Computed values

Calculations on a neutral S vacancy (site 2 of 3) in CdZn5S3Se3 in R3 (24-atom cell, from the pure elements) with AM05 (remark: doubtful: it includes the strain energy of another functional's geometry) yield a defect formation energy of 3.56 eV.

With PET-MAD-S 1.6 (machine-learned potential), we obtain for the (10-10) surface of MgAg3Zn3 in P63/m (13.0 Å film) a surface energy of 1.02 J/m².

Calculations on a neutral vacancy on the Zr sublattice (site 2 of 3) in triclinic Hf$_3$Zr$_5$N$_8$ in P$\bar{1}$, No. 2 (32-atom cell) with HSE06 yield a density of states within about 0.4 eV of the Fermi level of 0.233 states/eV per atom.

With r2SCAN, we obtain for the (100) facet of YMn₂GeSi in I4mm (5.8 Å thin film) (remark: doubtful: it includes the strain energy of another functional's geometry) a surface energy of 1.85 J/m².

As measured, undoped BiB2O4F (P32) has a band gap of 4.43 eV (powder, 295 K, UV-Vis diffuse reflectance). Calculations on a Zn substitutional on B (next to 1 F and 3 O) in trigonal BiB$_2$O$_4$F in P3$_2$, No. 145 (1 in 6) with PBE0 yield a calculated widest gap near the Fermi level of 3.264 eV, a calculated gap between filled and empty levels of 2.542 eV, a net spin moment of the cell of 1 μB and a largest spin moment on one atom of 0.578 μB.

With N12, we obtain for the (010) orthorhombic Ni$_2$Zr$_2$Ge$_3$ surface in Cmcm, No. 63 (8.5 Å film) a density of states within about 0.2 eV of the Fermi level of 0.733 states/eV per atom.

With PBEsol, we obtain for the (11-20) surface of TiVMo2N4 in P-6m2 (5.6 Å film) a density of states within about 0.2 eV of the Fermi level of 0.688 states/eV per atom.

With optB88-vdW, we obtain for a neutral vacancy on the B sublattice in monoclinic CsBC$_4$N$_4$ in C2/c, No. 15 (40-atom cell, from the pure elements) (remark: doubtful: it includes the strain energy of another functional's geometry) a defect formation energy of 4.48 eV.

With HISS, we obtain for Mg2Hg2SeTe3 in Cm a calculated band gap of 0.69 eV.

With SevenNet-l3i5 (machine-learned potential), we obtain for monoclinic Rh$_3$Sn$_4$ in C2/m, No. 12 a lowest optical phonon at the zone centre (negative if imaginary) of 57.88 cm⁻¹.

With HISS, we obtain for the (010) monoclinic Cu$_2$HgGeS$_3$Se surface in Cm, No. 8 (7.8 Å film) a calculated smallest direct gap of 2.514 eV.

With HSE12s, we obtain for the (100) orthorhombic VIr surface (8.6 Å film) (remark: doubtful: it includes the strain energy of another functional's geometry) a surface energy of 3.77 J/m².

Calculations on the (110) orthorhombic CaYCu$_2$Ga$_4$ surface in Amm2, No. 38 (8.9 Å film) with LDA yield a work function of 3.23 eV.

Calculations on triclinic Ag$_2$CdGeTe$_3$S in P1, No. 1 with r2SCAN yield a calculated band gap of 0.51 eV.

With v2-sregTM, we obtain for tetragonal HfTiCu in P4/nmm, No. 129 a density of states within about 0.2 eV of the Fermi level of 0.556 states/eV per atom.

Calculations on the (110) tetragonal Pd$_2$AuCu$_3$ surface in P4/mmm, No. 123 (4.3 Å film) with r2SCAN yield a work function of 5.10 eV.

Calculations on Y substituting for Sc (site 2 of 2) in MgSc4Ag5 in P4/mmm (1 in 16) with PBEsol yield a substitution energy of 0.04 eV.

Calculations on a 2D slab of monoclinic ZrSnS$_2$Te$_2$ in Pm, No. 6 (2 layers) with r2SCAN (remark: doubtful) yield a work function of 5.60 eV.

Experimentally, CaPtO3 (Cmcm) has a volume of 11.40 Å³/atom (diffraction). Calculations on hexagonal CaPtO$_3$ in P6$_3$22, No. 182 with SevenNet-0 (machine-learned potential) yield a volume of 14.2 Å³ per atom.

With r2SCAN+SOC, we obtain for a Rb substitutional on Ba (site 1 of 2) in rhombohedral Ba$_2$PtCu in R3m, No. 160 (1 in 14) (remark: doubtful: it includes the strain energy of another functional's geometry) a substitution energy of 1.00 eV.

With r2SCAN, we obtain for the (311) surface of Pd in Fm-3m (10.5 Å film) a mean distance to the nearest neighbour of 2.702 Å, a distance between the film's outermost nuclei of 9.217 Å and a shortest distance between two atoms of 2.672 Å.

Calculations on tetragonal LaVNiP$_2$ in I$\bar{4}$m2, No. 119 with PET-OMat-S (machine-learned potential) yield a volume of 17.3 Å³ per atom.

With MACE-MPA-0 (machine-learned potential), we obtain for the (010) orthorhombic RbKPt$_2$O$_4$ surface in Amm2, No. 38 (4.7 Å film) a surface energy of 0.18 J/m².

In experiments on undoped ZnTe (cubic, F-43m), the band gap is 2.26 eV (300 K). Calculations on a Mn substitutional on Zn in cubic ZnTe in F$\bar{4}$3m, No. 216 (1 in 16) with B1WC yield a calculated widest gap near the Fermi level of 2.111 eV, a calculated gap between filled and empty levels of 2.111 eV, a net spin moment of the cell of 5 μB and a largest spin moment on one atom of 4.343 μB.

With r2SCAN+D3(BJ), we obtain for a 2D slab of stibnite (Sb$_2$S$_3$) (2 layers) a mean distance to the nearest neighbour of 2.498 Å, a height between the outermost atoms of 10.48 Å and a mean spacing of the layers of 5.759 Å.

With r2SCAN+rVV10, we obtain for the (11-20) surface of KNaTeBr6 in P312 (7.3 Å film) an ionization potential of 6.74 eV.

Calculations on Na4LiI5 in Immm with PBEsol yield a volume of 31.4 Å³ per atom.

Calculations on the (100) tetragonal BaFeRhAs$_2$ surface in I$\bar{4}$m2, No. 119 (6.0 Å film) with PBEsol yield a surface energy of 1.24 J/m².

With r2SCAN, we obtain for a neutral vacancy on the Co sublattice in cubic ZrCoCu$_4$ in F$\bar{4}$3m, No. 216 (24-atom cell) a mean outward shift of the defect site's first shell of neighbours of 0.022 Å and a largest shift of a host atom of 0.045 Å.

With r2SCAN, we obtain for a Ga substitutional on In (site 4 of 4) in triclinic In$_2$SiO$_5$ in P$\bar{1}$, No. 2 (1 in 8) a lattice constant a of 6.220 Å, a lattice constant b of 7.627 Å, a lattice constant c of 8.576 Å, a mean distance from the doped site to its 6 nearest neighbours of 2.029 Å and a change in volume per atom of -2.313 %.

Calculations on the (11$\bar{2}$0) rhombohedral Ba$_2$NiCu surface in R3m, No. 160 (8.6 Å film) with SOGGA yield a density of states within about 0.2 eV of the Fermi level of 0.893 states/eV per atom.

Calculations on orthorhombic HfZrNi$_2$Ge$_2$ in Pmn2$_1$, No. 31 with PBEsol yield a volume of 15.1 Å³ per atom.